Simulation summary

## NaNbO2 (P63/mmc)
r2SCAN+rVV10 results
volume per atom: 11 A^3/atom
expt.: volume 11.01 Å³/atom (diffraction)

## CdGaAlS4 (I-4)
HSE06 hybrid DFT results
volume per atom: 23 A^3/atom

## LiNi4Zn8 (I4/mmm)
r2SCAN meta-GGA results
volume per atom: 13 A^3/atom

## HfIn (P4/mmm)
r2SCAN+rVV10 results
volume per atom: 21 A^3/atom

## Nb3Mo3Ge2 (R32)
r2SCAN meta-GGA results
volume per atom: 16 A^3/atom

## Y2Ir3Si (R-3m)
r2SCAN meta-GGA results
volume per atom: 17 A^3/atom

## LaPd7Cu5 (Imm2)
r2SCAN meta-GGA results
volume per atom: 15 A^3/atom

## Mg2Pt3O8 (P63mc)
r2SCAN meta-GGA results
volume per atom: 11 A^3/atom